L21 AgAuZn2: calculated and measured properties

Volume
- calculated, LDA: 14.69 Å³/atom
- calculated, PBE+D3(BJ): 15.35 Å³/atom
- calculated, PET-OMAD-S (machine-learned potential): 15.16 Å³/atom
- calculated, HSE06: 15.82 Å³/atom
- calculated, PBEsol: 15.2 Å³/atom
- calculated, SevenNet-l3i5 (machine-learned potential): 16.18 Å³/atom
- calculated, PBE: 16.1 Å³/atom
- calculated, r2SCAN+D3(BJ): 15.29 Å³/atom
- calculated, rSCAN: 15.55 Å³/atom
- calculated, r2SCAN+rVV10: 15.35 Å³/atom
- calculated, PET-OMat-S (machine-learned potential): 16.13 Å³/atom
- calculated, r²SCAN: 15.5 Å³/atom
- calculated, HSE12: 15.79 Å³/atom
- calculated, optB88-vdW: 15.97 Å³/atom
- lab: 15.60 Å³/atom (diffraction)

Lattice constant a
- calculated, r²SCAN: 6.283 Å
- calculated, PBEsol: 6.241 Å
- calculated, PBE: 6.362 Å
- lab: 6.296 Å (diffraction)
- lab: 6.294 Å (L2_1 Cu2MnAl type, slow cooled to room temperature)
- lab: 6.296 Å (L2_1 Cu2MnAl type, slow cooled to room temperature)